rev-vdW-DF2 gives Cr3Co4Zn (space group R-3m) a magnetization M of 1.00 μ_B/atom.

PET-OMAD-S (machine-learned potential) gives chalcopyrite LiGaTe2 (space group I-42d) a bulk modulus B of 28 GPa.

HSE predicts that ordered Cd0.6Hg0.4S (space group R3m) (-3% uniaxial deformation along [0001]) has a calculated lowest direct bandgap of 1.147 eV, an energy relative to the unstrained structure of 5.070 meV atom⁻¹ and an applied uniaxial stress (σ > 0 for tension) of -2.057 GPa.

r2SCAN-L gives AlBNP (space group P3m1) a volume of 11.4 Å³ per atom.

GGA-PBEsol gives ordered In0.4Ga0.2Al0.4Sb (space group R3m) a volume of 31.2 Å³ per atom.

HSE predicts that fluorite-type BaBr2 (space group Fm-3m) has a volume of 38.4 Å³ per atom. When BaBr2 (Pnma) is measured, the volume is 33.90 Å³/atom (diffraction).

GGA-PBEsol gives Zr3Sb (space group Pmmn) a volume of 21.4 Å³ per atom.

HISS predicts that Mg4ZnSe5 (space group R3m) (+3% uniaxial strain along [1-100]) has a calculated lowest direct bandgap of 3.262 eV.

PET-OMat-S (machine-learned potential) predicts that Ca2HfS4 (space group I4/mmm) has a ΔEf of -1.68 eV per atom.

MACE-MPA-0 (machine-learned potential) gives CaYPd4Zn2 (space group P-6m2) (remark: without LO-TO splitting) a top zone-centre optical mode of 169 cm-1.

rVV10 gives ZrSn2S3Se3 (space group P3m1) ((0001)-plane biaxial strain: +1%) an energy relative to the unstrained structure of 1.919 meV atom⁻¹ and an average in-plane stress (σxx + σyy)/2 (tensile > 0) of 1.200 GPa.

LDA predicts that h-BN (+1% uniaxial deformation along [11-20]) has an energy relative to the unstrained structure of 2.274 meV atom⁻¹ and an applied uniaxial stress (σ > 0 for tension) of 8.464 GPa.

MS2 predicts that Ag2Al2SeS3 (space group C2) has a ΔEf of -0.76 eV per atom.

GGA-PBEsol predicts that Cu5SnSb (space group P4/mmm) has a lowest optical phonon frequency at Γ (imaginary shown as negative) of 78.58 cm-1, a basal-plane resistivity due to electron-phonon scattering at 300 K of 7.965 μΩ-cm, a phonon resistivity ρph parallel to c at T = 300 K of 9.935 μΩ-cm, an electron-phonon coupling parameter of 0.292 and a mean free path of electrons at 300 K of 13.95 nm.

GGA-PBEsol gives ordered ZnS0.8Se0.2 (space group R3m) an electron band mass of 0.15 m0.

PET-MAD-S 1.6 (machine-learned potential) gives Ga2SbBi (space group I-42d) a volume of 30.5 Å³ per atom.

HSE06+D3(BJ) gives YAsSe4 (space group P-1) (at 0.5 GPa) (remark: without LO-TO splitting) a top zone-centre optical mode of 333 cm-1.

WC predicts that TiCr3Al2 (space group P4/mmm) has an electronic DOS in a window of about ±0.2 eV centered on the Fermi energy of 0.975 states/eV per atom, a spin polarisation in the vicinity of the Fermi level of -13.05 % and a maximum local spin moment of 2.285 Bohr magnetons.

MACE-MPA-0 (machine-learned potential) predicts that LaIrGe2Si (space group I4mm) has a bulk modulus B of 114 GPa.

SevenNet-0 (machine-learned potential) gives TaNbVN3 (space group P-6) a ΔEf of -0.86 eV per atom.

MACE-MPA-0 (machine-learned potential) predicts that ordered Sn0.9Si0.1 (space group I-4) has a ΔEf of 0.04 eV per atom.

WC gives MgCd2Se3 (space group P-3m1) a volume of 21.7 Å³ per atom.

HISS predicts that BaCaAg2P2 (space group P-3m1) has a volume of 23.3 Å³ per atom.

r²SCAN gives AgIr7 (space group P4/mmm) a volume of 14.6 Å³ per atom.